DFT results

crystal; symmetry; case; expt.; method; remark; result
indium(II) telluride-II; -; -; volume 29.22 Å³/atom (diffraction); PBE; -; volume 31.1 Å³ per atom
ordered HfS1.5Te0.5; P3m1, trigonal; -; -; PBE; -; density of states within about 0.2 eV of the Fermi level 0.215 states/eV per atom
Ga4Al2N3As3; P3m1, trigonal; -; -; BLYP; -; density of states within about 0.4 eV of the Fermi level 0.078 states/eV per atom
CdCo4O5; Cm, monoclinic; -; -; PBEsol; -; formation energy -0.72 eV per atom
SrTiO3 (strontium titanium oxide); P4mm, tetragonal; -; SrTiO3 (Pm-3m): formation enthalpy -398.9 kcal/mol; PBEsol; doubtful: it includes the strain energy of another functional's geometry; formation energy -3.23 eV per atom
Au6GaSi2; P-62m, hexagonal; -; -; PET-OMat-S (machine-learned potential); -; formation energy 0.07 eV per atom
Sn3N4; P31c; -; Sn3N4 (γ, spinel, Fd-3m): band gap 1.55 eV; BLYP; -; calculated band gap 0.17 eV
orthorhombic barium titanium oxide; -; +3% uniaxial strain along [010], other dimensions held; unstrained BaTiO3 (tetragonal, P4mm): smallest direct gap 3.13 eV (single crystal, 298 K, from k^2 extrapolation, optical absorption edge); r2SCAN0; -; calculated smallest direct gap 5.330 eV
Hg2Zn4Se3Te3; P3m1, trigonal; -; -; PET-MAD-S 1.6 (machine-learned potential); -; formation energy -0.53 eV per atom
SrLuCuS3; Cmcm, orthorhombic; -; -; PBE; -; hole mass (harmonic mean over directions) 0.622 m_e
Mo3Ru3P2; Pm, monoclinic; -; -; PET-MAD-S 1.6 (machine-learned potential); -; "shear modulus (Hill average) 99.85 GPa; Young's modulus (Hill average) 263.8 GPa; Poisson's ratio (Hill average) 0.321; longitudinal speed of sound in a polycrystal 6.312 km/s; transverse speed of sound in a polycrystal 3.241 km/s; elastic Debye temperature 445.7 K"
Ba2ScTaO6; Pmm2, orthorhombic; -2% biaxial strain in the (010) plane; unstrained Ba2ScTaO6 (Fm-3m): band gap 4.66 eV (powder, diffuse reflectance); B3LYP; -; calculated band gap 2.70 eV
ordered Mg0.4Zn0.6O; Imm2, orthorhombic; +1% biaxial strain in the (001) plane, other dimensions held; -; r2SCAN; -; mean electron effective mass 0.28 electron masses
CaPbNb2O6; P4mm, tetragonal; -; -; PBEsol; -; "density 6.781 g/cm³; mean distance to the nearest neighbour 2.126 Å; lattice constant a 4.014 Å; lattice constant c 8.041 Å; mean distance from the Nb site to its 6 nearest neighbours 2.009 Å"
cubic perovskite KNiF3; Pm-3m; +1.5% biaxial strain in the (001) plane, other dimensions held; -; MACE-MPA-0 (machine-learned potential); not the ground state; lowest optical phonon at the zone centre (negative if imaginary) 120.3 cm⁻¹
Cu3Se2; P-42_1m, tetragonal; -; -; PBEsol; -; density of states within about 0.2 eV of the Fermi level 0.802 states/eV per atom